First-principles data

According to DFT-r2SCAN, monoclinic BMgNaO₃ in C2/c has a static dielectric constant of 7.9.
At the r2SCAN, from the Fermi surface level, orthorhombic RuSiY in Pnma shows a mean plasma frequency of 2.94 eV.
According to r2SCAN+rVV10, rhombohedral CdSb₂Te₄ in R3̄m has a density of 6.54 g/cm³, an energy above competing phases of 21 meV/atom and a cohesive energy of 2.64 eV/atom.
According to r2SCAN+D4, trigonal Ge₅H₂I₂ in P3̄m1 has a density of 4.68 g/cm³ and an energy above competing phases of 65 meV/atom.
At the DFT-r2SCAN level, Ca2Mg3Zn in P63/mmc shows a volume of 25.7 Å³ per atom.
At the DFT-HSE06 level, monoclinic CuHfS₅Ta in P2₁/m shows a calculated least direct gap of 0.81 eV.
According to phonons alone in PBEsol, at 300 K, delta-tungsten monocarbide has a mean free path of electrons at 300 K of 25.4 nm.
At the r2SCAN+rVV10 level, monoclinic ClSeTl in P2 shows a calculated band gap of 1.79 eV.
At the DD-r2SCANH with spin-orbit coupling level, trigonal As₂Mg₂Sr in P3̄m1 shows an excess of the least direct gap over the band gap by DD-r2SCANH of 0.47 eV.
At the DFT-HSE06 level, kyawthuite (bismuth antimonate) shows an electronic permittivity of 4.61, a lowest optical vibration at Γ of 60 cm⁻¹ and a highest vibration at Γ, with the longitudinal shift of 801 cm⁻¹.
According to r2SCAN+rVV10, CsInSiS4 in I222 has a formation energy of -1.03 eV per atom.
In experiments on AmCl3 (P63/m), the formation enthalpy is -978 kJ/mol (solution calorimetry). At the DFT-r2SCAN level, hexagonal americium trichloride (AmCl₃) in P6₃/m shows a formation energy of -2.32 eV per atom.
According to G0W0 with spin-orbit coupling, hexagonal CdNa₆O₄ in P6₃mc has a calculated band gap of 3.54 eV.
At the PBEsol, harmonic level, tetragonal ordered Hf₀.₅Ti₀.₅Ru in P4/mmm shows a lowest optical phonon at Γ (negative if imaginary) by PBEsol of 120 cm⁻¹, a highest phonon at Γ without the LO shift by PBEsol of 328 cm⁻¹, a lowest phonon among the waves that double the cell (negative if imaginary) by PBEsol of 60 cm⁻¹, a most imaginary phonon (negative, or 0 if there is none) by PBEsol of 0 cm⁻¹, a top of the phonon spectrum by PBEsol of 328 cm⁻¹ and a mean phonon frequency by PBEsol of 184 cm⁻¹.
At the r2SCAN+rVV10 level, monoclinic Cl₆Cs₂InTl in P2₁/c shows a highest vibration at Γ, without the longitudinal shift of 282 cm⁻¹, a strongest Raman line between 120 and 400 cm⁻¹ of 282 cm⁻¹, a scattering efficiency of the strongest Raman line between 120 and 400 cm⁻¹ of 726.4 10⁻⁹ per cm and steradian, a scattering efficiency of all the Raman lines between 120 and 400 cm⁻¹, longitudinal ones aside of 1060.9 10⁻⁹ per cm and steradian and a share of the strongest Raman line between 120 and 400 cm⁻¹ in the spectrum's area of 61 %.
At the r2SCAN+rVV10 level, Ba2NI in P-3m1 shows an energy above competing phases of -29 meV/atom.
At the r2SCAN+rVV10, under hydrostatic pressure level, scheelite-type silver pertechnetate shows a bulk modulus under hydrostatic pressure of 59 GPa.
According to DFT-r2SCAN, tetragonal BiMo₄Na₅O₁₆ in I4₁/a has a formation energy of -2.15 eV per atom.
At the scattering in proportion to the density of states in r2SCAN with spin-orbit coupling level, rhombohedral GaGe₂Te in R3m (temperature: 300, doping: 20) shows a Seebeck coefficient with 10²⁰ electrons per cm³ at 300 K, with scattering in proportion to the density of states of 22 μV/K and a Seebeck coefficient with 10²⁰ holes per cm³ at 300 K, with scattering in proportion to the density of states of 16 μV/K.
At the DFT-HSE06 level, cubic Ca₂HeSi in Fm3̄m shows a net magnetic moment of 0.00 μB per atom.
At the r2SCAN+rVV10 level, trigonal ClSZr in P3m1 shows a volume of 22.2 Å³ per atom.
According to r2SCAN, for the best-conducting or the mean polarisation, tetragonal Ge₂LuNi₂ in I4/mmm has an energy of the lowest plasmon for the best-conducting or the mean polarisation of 17.43 eV.
According to anisotropic Eliashberg theory in PBEsol, La2RhIn8 in P4/mmm has a superconducting temperature by anisotropic Eliashberg theory of 0.0 K.
At the PBEsol with the coupling to phonons level, tetragonal BiBrPt in P4/nmm shows a Sommerfeld coefficient γ of 3.69 mJ/(mol K²).